| compound | space group | case | measured | method | result |
|---|---|---|---|---|---|
| Sc2CrO6 | I-42m | - | - | DFT-r2SCAN | lattice constant a 3.854 Å; lattice constant c 14.12 Å; density 3.768 g/cm³; mean distance to the nearest neighbour 1.865 Å; mean distance from Sc to its 6 nearest neighbours 2.136 Å |
| cubic CaSiO₃ perovskite | - | tin-on-silicon substitution (Sn_Si), 1 out of 8 | - | DFT-r2SCAN | lattice constant a 3.632 Å; mean distance from the doped site to its 6 nearest neighbours 1.955 Å; change in volume per atom 5.237 % |
| Ba₂ZnAl₇ | P4̄m2, #115 | yttrium-on-barium substitution (Y_Ba), 1 out of 8 | - | DFT-r2SCAN | lattice constant a 4.497 Å; lattice constant c 11.29 Å; mean distance from the doped site to its 16 nearest neighbours 3.471 Å; change in volume per atom -2.323 % |
| MnRuNiAl | F-43m | - | - | DFT-r2SCAN | lattice constant a 5.875 Å |
| La₂AuIn₈ | P4/mmm, #123 | palladium-on-gold substitution (Pd_Au), 1 out of 4 | - | DFT-r2SCAN | lattice constant a 4.805 Å; lattice constant c 12.38 Å; mean distance from the doped site to its 8 nearest neighbours 2.806 Å; change in volume per atom -0.668 % |
| PtSeTe | C2/m, #12 | sulfur-on-selenium substitution (S_Se) (site 2 of 2), 1 out of 12 | - | r2SCAN+D3(BJ) | lattice constant a 12.54 Å; lattice constant b 3.881 Å; lattice constant c 12.45 Å; mean distance from the doped site to its 3 nearest neighbours 2.442 Å; change in volume per atom -0.067 % |
| Ca₃Ga₄Al₂ | C2/m, #12 | - | - | DFT-r2SCAN | lattice constant a 10.97 Å; lattice constant b 4.389 Å; lattice constant c 8.646 Å |
| SiO₂ | Ama2, #40 | sulfur-on-oxygen substitution (S_O) (site 1 of 3), 1 out of 32 | - | DFT-HSE06 | lattice constant a 8.343 Å; lattice constant b 8.994 Å; lattice constant c 5.029 Å; mean distance from the doped site to its 2 nearest neighbours 2.111 Å; change in volume per atom 1.270 % |
| delafossite PdCoO₂ | R3̄m, #166 | niobium-on-palladium substitution (Nb_Pd), 1 out of 7 | - | DFT-r2SCAN | lattice constant a 2.826 Å; lattice constant c 17.97 Å; mean distance from the doped site to its 2 nearest neighbours 1.973 Å; change in volume per atom 1.239 % |
| Pt3Si | C2/m | - | a = 7.724, b = 7.767, c = 5.39 Å (on the paper's own axes) | DFT-PBEsol | lattice constant a 7.704 Å; lattice constant b 7.776 Å; lattice constant c 5.379 Å; β of the conventional cell 133.5 ° |
| hexagonal ZrO | - | platinum-on-zirconium substitution (Pt_Zr) (3-fold site), 16.7% Pt-doped | - | DFT-r2SCAN | lattice constant a 5.333 Å; lattice constant c 3.171 Å; mean distance from the doped site to its 3 nearest neighbours 2.542 Å; change in volume per atom 1.157 % |
| Cs₂CoSiO₄ | Cmc2₁, #36 | boron-on-silicon substitution (B_Si), 1 out of 4 | - | DFT-r2SCAN | lattice constant a 5.772 Å; lattice constant b 12.43 Å; lattice constant c 8.064 Å; mean distance from the doped site to its 4 nearest neighbours 1.500 Å; change in volume per atom -2.096 % |
| NaLi2MoF6 | R-3 | Br substituting for F, 1 in 24 | - | DFT-HSE06 | lattice constant a 5.367 Å; lattice constant c 15.04 Å; mean distance from the doped site to its 4 nearest neighbours 2.678 Å; change in volume per atom 3.986 % |
| Y₅Al₃C₄ | P4/mbm, #127 | phosphorus-on-carbon substitution (P_C) (next to 1 Al), 1 out of 16 | - | DFT-r2SCAN | lattice constant a 10.98 Å; lattice constant c 3.531 Å; mean distance from the doped site to its nearest neighbour 2.322 Å; change in volume per atom 1.839 % |
| Zr₂Si | P31m, #157 | - | - | DFT-r2SCAN | lattice constant a 7.377 Å; lattice constant c 3.787 Å |
| Au₅Sb₃ | Pmm2, #25 | - | - | DFT-PBEsol | lattice constant a 7.594 Å; lattice constant b 7.597 Å; lattice constant c 2.950 Å |
| BaNi₂SnSb | P4/nmm, #129 | - | - | DFT-r2SCAN | lattice constant a 4.549 Å; lattice constant c 10.57 Å; density 7.518 g/cm³; mean distance to the nearest neighbour 2.781 Å; shortest distance between two atoms 2.600 Å |
| Ni₆Ga₈Al | R3̄, #148 | - | - | DFT-r2SCAN | lattice constant a 6.965 Å; lattice constant c 14.52 Å; density 7.651 g/cm³; mean distance to the nearest neighbour 2.418 Å; shortest distance between two atoms 2.418 Å |
| chalcopyrite CuAlS2 | I-42d | Ti substituting for Cu, 1 in 8 | - | DFT-r2SCAN | lattice constant a 5.337 Å; lattice constant c 10.48 Å; mean distance from the doped site to its 4 nearest neighbours 2.443 Å; change in volume per atom 1.656 % |
| ordered GaP₀.₂₅As₀.₇₅ | Pm, #6 | selenium-on-arsenic substitution (Se_As) (site 5 of 6), 1 out of 12 | - | DFT-r2SCAN | lattice constant a 6.890 Å; lattice constant b 3.989 Å; lattice constant c 13.19 Å; mean distance from the doped site to its 4 nearest neighbours 2.549 Å; change in volume per atom 1.000 % |
| Ag₂GeTe₃ | Cm, #8 | - | - | DFT-r2SCAN | lattice constant a 7.773 Å; lattice constant b 13.22 Å; lattice constant c 4.471 Å; density 5.929 g/cm³; mean distance to the nearest neighbour 2.666 Å; mean distance from Ge to its 4 nearest neighbours 2.662 Å |
| full-Heusler Co₂MnGa | - | magnesium-on-manganese substitution (Mg_Mn), 1 out of 8 | - | DFT-r2SCAN | lattice constant a 5.698 Å; mean distance from the doped site to its 8 nearest neighbours 2.513 Å; change in volume per atom 1.072 % |
| Ti₂ZrRh₃ | P4/mmm, #123 | - | - | DFT-PBEsol | lattice constant a 3.004 Å; lattice constant c 10.19 Å; density 8.950 g/cm³; mean distance to the nearest neighbour 2.650 Å; mean distance from Rh to its 4 nearest neighbours 2.606 Å |
| W₂TiMoTe₈ | P3m1, #156 | chromium-on-tungsten substitution (Cr_W) (site 1 of 2), 1 out of 6 | - | r2SCAN+rVV10 | lattice constant a 3.597 Å; lattice constant c 28.17 Å; mean distance from the doped site to its 6 nearest neighbours 2.696 Å; change in volume per atom 0.265 % |
| Ti2NbIn | P4/mmm | - | - | DFT-r2SCAN | lattice constant a 3.361 Å; lattice constant c 6.479 Å |
| SrNiGe2 | Cmmm | - | - | DFT-r2SCAN | lattice constant a 4.146 Å; lattice constant b 17.25 Å; lattice constant c 4.443 Å; density 6.095 g/cm³; mean distance to the nearest neighbour 2.606 Å; shortest distance between two atoms 2.362 Å |
| Cs₃GeF₇ | P4/mbm, #127 | potassium-on-cesium substitution (K_Cs) (10-fold site), 16.7% K-doped | - | DFT-HSE06 | lattice constant a 8.444 Å; lattice constant c 6.155 Å; mean distance from the doped site to its 10 nearest neighbours 3.030 Å; change in volume per atom -3.607 % |
| CoAl₂ | P4/mmm, #123 | silicon-on-aluminum substitution (Si_Al), 1 out of 16 | - | DFT-r2SCAN | lattice constant a 4.067 Å; lattice constant c 2.626 Å; mean distance from the doped site to its 10 nearest neighbours 2.606 Å; change in volume per atom -1.004 % |
| SrAcO₂I | I4mm, #107 | - | - | DFT-HSE06 | lattice constant a 4.302 Å; lattice constant c 14.05 Å |
| In6GaSnP6 | R3 | far pair | - | DFT-r2SCAN | lattice constant a 11.06 Å; lattice constant c 20.73 Å; shortest distance between the two Sn atoms 7.260 Å |
| Rb₂LiAlH₆ | Fm3̄m, #225 | barium-on-rubidium substitution (Ba_Rb), 1 out of 8 | - | DFT-r2SCAN | lattice constant a 8.123 Å; mean distance from the doped site to its 12 nearest neighbours 2.778 Å; change in volume per atom 2.039 % |
| Y₈CN₃ | R3̄m, #166 | tantalum-on-yttrium substitution (Ta_Y) (next to 3 N), 1 out of 32 | - | DFT-r2SCAN | lattice constant a 7.038 Å; lattice constant c 17.74 Å; mean distance from the doped site to its 3 nearest neighbours 2.113 Å; change in volume per atom -1.369 % |